compound & space group & system & functional & remark & result & experiment \\
\hline
hexagonal Si$_3$P$_4$ & P6$_3$/m & - & PET-OMat-S (machine-learned potential) & - & mean atomic volume 21.8 Å³/atom & - \\
rhombohedral Al$_6$WO$_{12}$ & R$\bar{3}$ & - & r2SCAN & without LO-TO splitting & highest Γ-point phonon frequency 901 cm-1 & - \\
orthorhombic Be$_2$PN$_3$ & Cmc2$_1$ & +1.5% uniaxial strain along [001] & HSE06+BSE & - & BSE refractive index at 589 nm 2.188 & - \\
Zn3Se2Te & P3m1 & - & PBEsol+U+D4 & - & calculated band gap 0.62 eV & - \\
Rb2AgNbO4 & I-42m & - & HSE06 & - & electron band mass 0.59 m_e & - \\
orthorhombic Ga$_2$Al$_2$As$_3$Sb & Cmm2 & +1% uniaxial strain along [010] & r2SCAN & - & strain energy 0.807 meV/atom; σ (uniaxial, tension positive) 1.056 GPa & - \\
orthorhombic WRuCoPt & Pmmm & on the lattice of WRuCoNi & r2SCAN & - & DOS within ~0.2 eV of E$_F$ 0.464 states/eV per atom; average v$_F$ 4.413 10⁵ m/s; spin polarization near the Fermi level 6.80 %; maximum local spin moment 1.023 Bohr magnetons & - \\
orthorhombic TiMo$_5$IrAg & Pmm2 & - & r2SCAN & - & calculated band gap 0.00 eV & - \\
Y2PbSnO6 & R-3 & - & r2SCAN & - & mean atomic volume 15.3 Å³/atom & - \\
rhombohedral InAl$_4$AsSb$_4$ & R3m & - & PET-OMAD-S (machine-learned potential) & - & mean atomic volume 28.9 Å³/atom & - \\
ε-indium(II) selenide & - & - & M05 & - & calculated band gap 2.11 eV & band gap 1.31 eV (4 K, near-band-edge photoluminescence peak) \\
tetragonal Na$_4$SSe & P4/mmm & - & PBEsol & - & mean atomic volume 24.4 Å³/atom & - \\
cubic Ti$_3$Pt & Pm$\bar{3}$n & -1% biaxial strain in the (111) plane & PBEsol & - & mean atomic volume 15.3 Å³/atom & unstrained Ti3Pt (Pm-3n): volume 15.91 Å³/atom (diffraction) \\
monoclinic ScSbO$_4$ & P2/c & - & r2SCAN & - & ⟨d$_{NN}$⟩ (Sb site, 6-fold coordination) 1.998 Å & - \\
monoclinic HfSn$_2$Se$_6$ & C2/m & on the lattice of TiSn2Se6 & rVV10 & - & DOS within ~0.2 eV of E$_F$ 0.206 states/eV per atom & - \\
orthorhombic La$_2$CuSi & Amm2 & - & HSE06 & - & heat of formation -0.50 eV atom⁻¹ & - \\